| formula | space group | case | theory | remark | calculated band gap [eV] | experiment |
|---|---|---|---|---|---|---|
| Cr2VAs2I2 | C2/m, No. 12 | ε_biax = -1% in the (001) plane | DFT (PBEsol) | - | 0.00 | - |
| FePSe3 | R-3, No. 148 | - | r²SCAN+rVV10 | doubtful: the gap is so narrow that the bands may be crossed or inverted | 0.10 | FePSe3 (rhombohedral, R-3): optical gap = 1.3 eV |
| Al4PAs3 | I-42m, No. 121 | - | PBE0 | - | 2.85 | - |
| zinc-blende AlN | - | - | GW (G₀W₀@PBE) | - | 4.71 | band gap = 5.4 eV (zincblende, 298 K) |
| In2SeS | P3m1, No. 156 | - | PBE0@PBE | - | 1.83 | - |
| TiPdSi2 | Pmn2_1, No. 31 | ε_biax = -4.5% in the (001) plane | DFT (PBE) | - | 0.00 | - |
| VSSe | - | nanosheet, +0.5% equibiaxial in-plane strain | hybrid DFT (HSE06) | - | 0.89 | - |
| Mn2SSe | C2/m, No. 12 | - | hybrid DFT (HSE06) | - | 2.26 | - |
| SnSi3Ge4 | P-43m, No. 215 | ε_biax = -1.5% in the (111) plane | r²SCAN+rVV10 | - | 0.35 | - |
| 1T'-TaTe2 | C2/m | -3% uniaxial strain along [100] | DFT (LDA) | - | 0.00 | unstrained TaTe2 (C2/m): band gap = 0 eV (metallic, no gap) |
| Cu4Ag2GaSn | Amm2 | -2% biaxial strain in the (010) plane | WC | - | 0.00 | - |
| Mg4STe3 | P-4m2, No. 115 | - | HSE06@PBE | - | 2.84 | - |
| Sn4C9Si3 | P3m1, No. 156 | ε_biax = +1.6% in the (0001) plane | BLYP | - | 0.00 | - |
| YGaAl2N4 | C2/m | - | DFT (PBEsol) | - | 1.78 | - |
| ZnSnS2 | P4/nmm, No. 129 | pressurized to 2 GPa | rev-vdW-DF2 | - | 0.00 | - |
| Hg6SSe2Te3 | P3m1, No. 156 | - | PBE0 | doubtful: the k-mesh, or the interpolation on it, may be too coarse | 0.50 | - |